Computed values

* LuSe4V (I4_1/amd): PBEsol E_form -0.90 eV per atom
* 1T-titanium diselenide (P-3m1): r²SCAN (remark: doubtful: it includes the strain energy of another functional's geometry) E_form -1.27 eV per atom
* AlHf4N2Sc (P-6m2): PBE (remark: doubtful: it includes the strain energy of another functional's geometry) E_form -1.06 eV per atom
* GeNiPt (I-4m2): PBEsol (remark: doubtful: it includes the strain energy of another functional's geometry) E_form -0.30 eV per atom
* LiNbO3 (lithium niobate) (C2/c): SevenNet-0 (machine-learned potential) E_form -2.46 eV per atom [measured: LiNbO3 (rhombohedral, R3c): formation enthalpy = -1342 kJ/mol (powder, 298 K, oxide melt solution calorimetry with thermochemical cycle)]
* arsenopyrite-type RuSSb: PBEsol E_form -0.53 eV per atom
* ordered W0.5Mo0.5 (Cmmm): PBE E_form 0.00 eV per atom
* LaPdPt4 (Cmmm): PBEsol E_form -0.69 eV per atom